Computed values

compound, symmetry, method, cell volume per atom [Å³ per atom], measured
Pb2FeF6, "Cmce, #64", r2SCAN+U, 13.9, -
Li2YScO4, "P2/c, #13", r²SCAN, 11.4, -
SrSn2N2, "P-3m1, #164", r²SCAN, 19.7, -
Y2Mo3O12, R32, PBE, 22.1, "Y2Mo3O12 (P-421m): volume = 16.54 Å³/atom (293 K, diffraction)"
Zr3Ru3SiAs2, "P-62m, #189", r²SCAN, 16.2, -
GdPdZnGa3, "Cmcm, #63", r2SCAN+rVV10, 17.7, -
Ni12GaSi6, R-3m, PBE, 12.6, -
Li2Ni3O5, "C2/m, #12", r²SCAN, 8.5, -
NaCd2, I4/mmm, r²SCAN, 23.2, -
YSc3S6, C2/m, r²SCAN, 22.8, -
K2Ba(O2)2, "Ibam, #72", r²SCAN, 18.1, -
BaLaTa2N5, P4/mmm, r²SCAN, 14.8, -
NaNiO, "I4/mmm, #139", r²SCAN, 14.4, -
Hf3Co2Si3, "Cmcm, #63", r²SCAN, 15.0, -
Cd2ClF3, "Cmcm, #63", HSE06, 17.6, -
Zr6Al2O, "Fm-3m, #225", r²SCAN, 19.2, -